DFT results

1. ZnSiSb2 (I-42d), (110) surface, 12.8 Å film: HSE06 computed lowest direct bandgap 1.111 eV
2. RbHgTlCl₆ (P312): HISS computed lowest direct bandgap 3.872 eV
3. Ga3AlP2Sb2 (P3m1), (11-20) surface, 6.1 Å film: HSE06 computed lowest direct bandgap 1.028 eV
4. Rb₂PdO₂ (Immm): GW (G0W0@r2SCAN) computed lowest direct bandgap 3.473 eV
5. Cd₅ZnO₆ (C2/m): HSE06 computed lowest direct bandgap 1.078 eV
6. KTiPSe₅(001) (C2/m), 13.1 Å slab: HSE06 computed lowest direct bandgap 1.963 eV
7. Na₅HCl₄(112̄0) (R3̄m), 5.8 Å slab: PBEsol computed lowest direct bandgap 2.957 eV
8. Ba₂SnTe₃ (P3̄m1): PBEsol computed lowest direct bandgap 1.347 eV
9. pyrite-type FeTe2 (Pa-3), (001) surface, 6.2 Å film: HISS computed lowest direct bandgap 2.280 eV
10. Si₂Te₂I (P1̄), 2D form, 2L: HSE12 computed lowest direct bandgap 2.812 eV
11. CsPdCl₃(110) (Ibam), 8.3 Å slab: HSE06 computed lowest direct bandgap 3.025 eV
12. Ge₅SSe₃Te(112̄0) (R3m), 5.9 Å slab: BLYP computed lowest direct bandgap 1.093 eV
13. 4H-Ge(101̄1), hydrogen-terminated film, 7.6 Å thick: HSE06 computed lowest direct bandgap 1.879 eV
14. SrSeO3 (Pnma): HSE06 computed lowest direct bandgap 5.476 eV
15. Be₂Zn₃SSe₄ (I4̄m2): r2SCAN computed lowest direct bandgap 2.542 eV
16. Sr₄CaS₅(100) (I4/mmm), 6.3 Å slab: optB88-vdW computed lowest direct bandgap 1.069 eV
17. BaZnTiSe₄(101) (P4/nbm), 9.6 Å slab: HSE06 computed lowest direct bandgap 2.470 eV
18. KBaSb (P63/mmc), (11-20) surface, 6.0 Å film: HSE06 computed lowest direct bandgap 0.520 eV
19. pyrite PdN₂(001), 9.7 Å slab: HISS computed lowest direct bandgap 0.715 eV
20. Ag2ClBr (Fmm2), (100) surface, 5.6 Å film: N12-SX computed lowest direct bandgap 3.006 eV
21. Ba4PbAt4, (001) film, about 11 Å thick (on the ordered crystal's own axes), with Br for the outermost At: WC computed lowest direct bandgap 0.678 eV
22. Sc₂S₂Se(100) (Immm), 3.7 Å slab: r2SCAN computed lowest direct bandgap 2.030 eV
23. NbVO5 (P21/m), (010) surface, 3.7 Å film: N12 computed lowest direct bandgap 2.252 eV
24. YInSnBr₆ (P312): SOGGA computed lowest direct bandgap 2.756 eV
25. NaHgF3 (R3c): LDA computed lowest direct bandgap 1.460 eV
26. CoI₃ (R3̄), 2D form, 2L: HSE12s+SOC computed lowest direct bandgap 1.507 eV
27. In₂Ga₂S₃Se (Cm), 2D form, 2L: r2SCAN+D3(BJ) computed lowest direct bandgap 1.973 eV
28. Mg₂ZnO₃(010) (Ama2), 4.0 Å slab: MS1 computed lowest direct bandgap 2.583 eV
29. K₂Pd₃Te₄(001) (Fmmm), 20.2 Å slab: r2SCAN+SOC computed lowest direct bandgap 0.697 eV
30. fluorite CaF₂(311), 6.5 Å slab: vdW-DF3-opt2 computed lowest direct bandgap 5.992 eV [measured: bulk CaF2 (Fm-3m): smallest direct gap = 12.1 eV (far-UV reflectance)]
31. Ge₃Si(001) (P2₁/m), hydrogen-terminated film, 13.0 Å thick: SG4 computed lowest direct bandgap 0.411 eV
32. Cs₂Tl₃Cl₅(010) (C2/m), 6.8 Å slab: HSE06 computed lowest direct bandgap 3.832 eV